Calculated properties

AlNTi2 (R-3m) / r²SCAN / room-temperature resistivity 22.3 μΩ·cm [measured: AlNTi2 (MAX phase, P63/mmc): resistivity 25 μΩ cm (300 K, residual resistivity ratio 8.5)]
Ru2V (Immm), lattice parameters set to VNi2 values / r²SCAN / density of states within about 0.2 eV of the Fermi energy 1.034 states/eV per atom / average Fermi velocity 4.490 10⁵ m/s
GaAl5As6 (Pmm2) / GGA-PBEsol / B0 72 GPa
AsGa2InSb2 (P3m1), biaxially strained by -3% in the (10-10) plane / MACE-MPA-0 (machine-learned potential) / cell volume per atom 28.9 Å³ per atom
BiLaLi2Se4 (P2/m) / PET-MAD-S 1.6+D3(BJ) (machine-learned potential) / B0 42 GPa
BiOTe (I4/mmm) / BEEF-vdW / density of states within about 0.2 eV of the Fermi energy 0.144 states/eV per atom
zincblende aluminium phosphide / r²SCAN / cell volume per atom 20.5 Å³ per atom
FNa3O4Se (P-43m) / HSE06 / E_f -1.70 eV/atom
C3Cr2Ta2 (C2/m) / r²SCAN / cell volume per atom 10.8 Å³ per atom
CsK3Au2Bi2 (Pm) / SevenNet-l3i5 (machine-learned potential) (remark: doubtful: it relaxed to a cell whose proportions differ from the given one's by over 8%) / cell volume per atom 39.4 Å³ per atom
MnPt (Pm-3m) / HSE06 (remark: not the ground state) / cell volume per atom 15.3 Å³ per atom [measured: MnPt (P4/mmm): volume 14.66 Å³/atom (diffraction)]
BiCuOTe (P4/nmm), -0.75% [100] uniaxial strain / r²SCAN / cell volume per atom 19.5 Å³ per atom
In4PAsSb2 (R3m), at 2 GPa / r2SCAN+rVV10+SOC / cell volume per atom 29.6 Å³ per atom
dicobalt silicide (Co2Si) (Fm-3m), biaxially strained by +1% in the (001) plane / GGA-PBEsol / density of states within about 0.2 eV of the Fermi energy 1.444 states/eV per atom / average Fermi velocity 2.967 10⁵ m/s / spin polarization ratio near the Fermi energy -37.85 % / maximum local spin moment 0.273 μB / strain energy per atom 2.213 meV/atom / average in-plane stress (σxx + σyy)/2 (tensile > 0) 2.939 GPa
titanium monoxide (TiO) (P-6m2) / r²SCAN / cell volume per atom 9.6 Å³ per atom [measured: TiO (Fm-3m): volume 9.89 Å³/atom (diffraction)]
Co2Ga3Mn (P4/mmm) / r²SCAN / density of states within about 0.4 eV of the Fermi energy 0.477 states/eV per atom / spin polarization ratio near the Fermi energy -17.90 % / maximum local spin moment 3.311 μB
H4I3NSn (R3) / GGA-PBEsol (remark: without LO-TO splitting) / highest optical phonon frequency at Γ 3251 cm^-1
ordered Sn0.1Ge0.9 (Cm) / GFN1-xTB (tight binding) / calculated band-gap energy 0.00 eV [measured: Sn0.1Ge0.9 (alloy, Fd-3m): smallest direct gap 0.53 eV (film, 59 nm, 82 K, photovoltage spectroscopy)]
GeSc2Te4 (R-3m) / LDA / calculated Eg^dir 0.902 eV
MgCN2 (I-4m2) / PET-OMat-S (machine-learned potential) / E_f -0.63 eV/atom [measured: MgCN2 (R-3m): formation enthalpy -61 kcal/mol (298 K)]
ordered Mg0.25Zn0.75S (P-43m) / vdW-DF3-opt2 / calculated Eg^dir 2.207 eV [measured: Mg0.25Zn0.75S (alloy, P63mc): band gap 3.95 eV (film, 300 K, optical transmission)]
S6W2Zr (C2/m) / r2SCAN+D3(BJ) / D_calc 6.085 g/cc / average nearest-neighbor distance 2.442 Å / unit-cell parameter a 12.22 Å / lattice constant b 3.341 Å / cell length c 9.920 Å / angle between the a and c axes of the conventional cell 118.7 degrees
ZnSiPAs (I212121) / GGA-PBEsol / E_f -0.24 eV/atom
TiSiO4 (I-4), +2% biaxial strain in the (001) plane, other dimensions held / GGA-PBEsol / calculated Eg^dir 4.054 eV
MgSSeZn (P1) / HSE06 / calculated band-gap energy 2.90 eV
Ru2Sc3Si (P4/mmm) / GGA-PBEsol / B0 138 GPa
PdTa (P4/mmm) / HSE06 / calculated band-gap energy 0.00 eV
Ru3PdAl4 (Pmmm) / PET-MAD-S 1.6 (machine-learned potential) / lowest zone-centre optic mode frequency (negative when imaginary) 111.8 cm^-1
Y2Ge (R-3m) / rev-vdW-DF2 / density of states within about 0.2 eV of the Fermi energy 1.072 states/eV per atom / average Fermi velocity 2.398 10⁵ m/s
Co5W (P-62m) / r²SCAN / lowest zone-centre optic mode frequency (negative when imaginary) 135.1 cm^-1
CsI3Zn (Cmc2_1), at 3 GPa / r²SCAN / unit-cell parameter a 8.191 Å / lattice constant b 13.62 Å / cell length c 6.627 Å / D_calc 5.204 g/cc / average nearest-neighbor distance 2.812 Å / shortest Zn–X distance (X in the first shell) 2.555 Å
Ge2Mo3SiV3 (P-62m) / HSE12s / cell volume per atom 14.1 Å³ per atom